## MoWNbTa (space group #216)
PET-OMat-S (machine-learned potential) results
volume: 17.0 Å³/atom

## GaSb3As4 (space group #164)
DFT (PBEsol) results
formation energy: 0.08 eV/atom

## Mo2ZrSiC4 (space group #156)
DFT (PBEsol) results
lowest optical phonon at the zone centre (negative if imaginary): 83.31 cm⁻¹

## SnCd2S2Te (space group #156), on the lattice of Cd2ZnS2Te
PET-OMAD-S (machine-learned potential) results
lowest optical phonon at the zone centre (negative if imaginary): -44.20 cm⁻¹

## CaAgKSeS (space group #2)
DFT (PBEsol) results
calculated smallest direct gap: 2.525 eV

## PdMoTi4 (space group #123)
r²SCAN+SOC results
remark: doubtful: it includes the strain energy of another functional's geometry
formation energy: -0.24 eV/atom

## Nb3TaN4O4 (space group #8)
AM05 results
hole mass (harmonic mean over directions): 1.715 m_e

## AlNaPH (space group #186)
DFT (PBEsol) results
static dielectric constant: 10.2

## VBa3Se5 (space group #140)
DFT (LDA) results
magnetic moment: 0.11 μB/atom

## 2H-TaS2, +3% uniaxial strain along [11-20]
HSE06+D3(BJ) results
remark: without LO-TO splitting
highest zone-center phonon: 421 cm-1
observed: unstrained TaS2 (2H, P63/mmc): highest zone-centre phonon 404 cm⁻¹ (single crystal, 300 K, Raman spectroscopy)

## Ge3N4 (space group #159), +2.4% uniaxial strain along [11-20]
DFT (r2SCAN) results
uniaxial stress, positive in tension: 6.172 GPa

## SrGeF6 (space group #225)
DFT (r2SCAN) results
calculated band gap: 7.20 eV

## Na2ScInI6 (space group R3)
AK13 results
remark: doubtful
hole mass (harmonic mean over directions): 1.893 m_e

## Na2RbCs3P2 (space group #156)
hybrid DFT (HSE06) results
remark: doubtful: it relaxed to a cell whose proportions differ from the given one's by over 8%
volume: 40.3 Å³/atom

## SnSi4C (space group #44), at 4 GPa
r²SCAN+SOC results
density of states within about 0.2 eV of the Fermi level: 0.146 states/eV per atom

## Al4MoTi3 (space group #5)
DFT (PBEsol) results
density of states within about 0.2 eV of the Fermi level: 0.853 states/eV per atom